{"compound": "MgGe2As2S2", "space_group": "R-3m", "method": "r²SCAN+rVV10", "mean atomic volume [Å³ per atom]": 22.1}
{"compound": "Ag9Au7S8", "space_group": "R-3m", "method": "DFT-r2SCAN", "mean atomic volume [Å³ per atom]": 20.6}
{"compound": "Ac2PBr", "space_group": "R-3m", "method": "DFT-r2SCAN", "mean atomic volume [Å³ per atom]": 32.3}
{"compound": "Sr3TbHg3Tl", "space_group": "R-3m", "method": "DFT-r2SCAN", "mean atomic volume [Å³ per atom]": 29.8}
{"compound": "SrLaBr5", "space_group": "P21/m", "method": "r²SCAN+rVV10", "mean atomic volume [Å³ per atom]": 33.8}
{"compound": "InOCl", "space_group": "Pmmn", "method": "optB86b-vdW", "mean atomic volume [Å³ per atom]": 19.8}
{"compound": "NaAlMoO5", "space_group": "Cc", "method": "DFT-r2SCAN", "mean atomic volume [Å³ per atom]": 12.5}
{"compound": "LaAuSb2", "space_group": "P4/nmm", "method": "r²SCAN+rVV10", "mean atomic volume [Å³ per atom]": 26.1, "measured": "volume = 25.66 Å³/atom (diffraction)"}